Compound  Space group  Theory  Volume [Å3/atom]  experimental value
Sr₂IrSi₃  Fmmm, #69  DFT (r2SCAN)  23.2  -
potassium hexafluorovanadate(V)  R3̄, #148  DFT (r2SCAN)  13.9  -
Ni₅Ga₂Ge  I4/mmm, #139  DFT (r2SCAN)  11.5  -
Ni₂V₈O₁₅  C2/c, #15  r2SCAN+U  9.9  -
C12H15O2S4Sb  P-1  r2SCAN+rVV10  11.6  -
Ba₂Zn₃Ga  Cm, #8  DFT (r2SCAN)  28.2  -
Ca₈Cu₂In  C2/m, #12  DFT (r2SCAN)  31.9  -
C₁₈H₂₂CuN₄O₈  P1̄, #2  r2SCAN+rVV10  8.6  -
Al₂C  P6₃/mmc, #194  DFT (r2SCAN)  13.1  -
Eu₂TeI₂  P3̄m1, #164  r2SCAN+rVV10  39.9  -
Sc₂Pt₂In₃Ge  Cm, #8  DFT (r2SCAN)  19.7  -
ScCuSi  P6₃/mmc, #194  DFT (r2SCAN)  15.9  -
PdGeTeO₆  P3̄1c, #163  DFT (r2SCAN)  11.4  -
C₁₅H₁₄N₄O₄  P1̄, #2  r2SCAN+rVV10  9.2  -
Ba₆PtSb₂  P6̄2m, #189  r2SCAN+rVV10  39.0  -
La₆Mg₅Sn  Cmmm, #65  DFT (r2SCAN)  31.3  -
NdMg₂Ag  Fm3̄m, #225  DFT (r2SCAN)  22.7  -
SrYB₁₂  P4/mmm, #123  DFT (r2SCAN)  10.1  -
CaAu₄Ga₂  I4/mmm, #139  DFT (r2SCAN)  18.6  -
SrCdInBr₅  C2/c, #15  r2SCAN+rVV10  36.3  -
Cs₂MgU₂Te₆  C2/m, #12  r2SCAN+rVV10  41.1  -
Tl₂HgSnBr₄  C2/m, #12  r2SCAN+rVV10  32.1  -
MgBr2·2H2O  C2/m  r2SCAN+rVV10  14.0  -
Ba₆Cu₁₁F₃₄  P1̄, #2  DFT (r2SCAN)  13.6  volume = 13.69 Å³/atom (diffraction)